tetragonal Nb2CrFe (space group P4/mmm, tetragonal) was studied in MACE-MPA-0 (machine-learned potential), where its atomic volume equals 14.7 Å³/atom.
orthorhombic titanium monosilicide (TiSi) (space group Cmmm, orthorhombic) was studied in PET-OMat-S (machine-learned potential), where its atomic volume equals 14.6 Å³/atom.
Within PET-OMAD-S+D3(BJ) (machine-learned potential), tetragonal YSc2N3 (space group I4/mmm, tetragonal) is found to have an atomic volume of 12.0 Å³/atom.
Within DFT (r2SCAN), ZrVN2 (space group R-3m) is found to have an atomic volume of 10.4 Å³/atom.
Experimentally, ZnCO3 (R-3c) has a volume of 9.39 Å³/atom (diffraction). Within PBE+D3(BJ), smithsonite (ZnCO3) (space group R-3c) is found to have an atomic volume of 9.6 Å³/atom.
monoclinic Zn2InAlGa2O8 (space group Cm, monoclinic) was studied in DFT-PBE, where its atomic volume equals 11.3 Å³/atom.
In experiments on TiGe2 (Fddd), the volume is 15.97 Å³/atom (diffraction). TiSi2-type titanium digermanide was studied in DFT-PBE, where its atomic volume equals 16.1 Å³/atom.
Within DFT (r2SCAN), zinc-blende aluminium phosphide is found to have an atomic volume of 20.6 Å³/atom.
Within DFT-PBEsol, rhombohedral InGaNAs (space group R3m, rhombohedral) is found to have an atomic volume of 18.7 Å³/atom.
Within DFT-PBE, Al3As2Sb (space group Imm2) is found to have an atomic volume of 25.6 Å³/atom.
Within DFT-PBE, zinc-blende boron antimonide is found to have an atomic volume of 18.4 Å³/atom.
Experimentally, VPt2 (Immm) has a volume of 14.39 Å³/atom (diffraction). MoPt2-type VPt2 was studied in DFT-PBEsol, where its atomic volume equals 14.2 Å³/atom.
Within PET-OMat-S (machine-learned potential), orthorhombic TiNbSi4 (space group F222, orthorhombic) is found to have an atomic volume of 14.5 Å³/atom.
orthorhombic ordered Ta0.5Nb0.5P (space group Pmm2, orthorhombic) was studied in SevenNet-0 (machine-learned potential), where its atomic volume equals 16.1 Å³/atom.
Within SevenNet-l3i5 (machine-learned potential), rhombohedral HfTaC2 (space group R-3m, rhombohedral) is found to have an atomic volume of 11.8 Å³/atom.
Experimentally, Sc2O3 (Ia-3) has a volume of 11.80 Å³/atom (diffraction). Within MACE-MPA-0 (machine-learned potential), Sc2O3 (space group P-3m1) is found to have an atomic volume of 11.3 Å³/atom.
When Pb2MoO5 (C2/m) is measured, the volume is 16.98 Å³/atom (diffraction). Within DFT (r2SCAN), lanarkite-type dilead molybdate is found to have an atomic volume of 17.2 Å³/atom.
Experiment gives NaYS2 (R-3m) a volume of 22.49 Å³/atom (302 K, diffraction). Within PET-OMat-S (machine-learned potential), rhombohedral sodium yttrium sulfide (NaYS2) (space group R-3m, rhombohedral) is found to have an atomic volume of 22.9 Å³/atom.
In experiments on Ti5Te4 (I4/m), the volume is 21.65 Å³/atom (diffraction). Within PET-OMat-S (machine-learned potential), tetragonal Ti5Te4 (space group I4/m, tetragonal) is found to have an atomic volume of 21.8 Å³/atom.
monoclinic CsGaTeS (space group Cc, monoclinic) was studied in DFT-PBE, where its atomic volume equals 39.0 Å³/atom.
monoclinic SnBiSbTe4 (space group P21/m, monoclinic) was studied in rev-vdW-DF2, where its atomic volume equals 33.4 Å³/atom.
tetragonal ZnInGaTe4 (space group I-4, tetragonal) was studied in DFT (r2SCAN), where its atomic volume equals 32.4 Å³/atom.
trigonal ScInAlN3 (space group P3m1, trigonal) was studied in PET-OMAD-S (machine-learned potential), where its atomic volume equals 10.7 Å³/atom.
tetragonal PtCu2 (space group I4/mmm, tetragonal) was studied in DFT (r2SCAN), where its atomic volume equals 12.8 Å³/atom.
ScSn2SbTe5 (space group P3m1) was studied in rVV10, where its atomic volume equals 33.0 Å³/atom.
Within PET-OMAD-S+D3(BJ) (machine-learned potential), SnSSe (space group C2/m) is found to have an atomic volume of 22.4 Å³/atom.
orthorhombic Y3NbO7 (space group Cmcm, orthorhombic) was studied in DFT-PBEsol, where its atomic volume equals 12.8 Å³/atom.
Within DFT-PBE, tetragonal ordered SrSe0.5S0.5 (space group P4/mmm, tetragonal) is found to have an atomic volume of 29.6 Å³/atom.
Within PET-OMat-S (machine-learned potential), tetragonal Li4BaN2 (space group I41/amd, tetragonal) is found to have an atomic volume of 15.2 Å³/atom.
As measured, AlH3 (Pnnm) has a volume of 9.52 Å³/atom (293 K, diffraction). rhombohedral alane (AlH3) (space group R-3c, rhombohedral) was studied in PET-OMAD-S+D3(BJ) (machine-learned potential), where its atomic volume equals 7.6 Å³/atom.
Within DFT-PBEsol, orthorhombic ordered InP0.4Sb0.6 (space group Imm2, orthorhombic) is found to have an atomic volume of 30.6 Å³/atom.
monoclinic HfTaZr6Si8 (space group Pm, monoclinic) was studied in DFT (LDA), where its atomic volume equals 16.6 Å³/atom.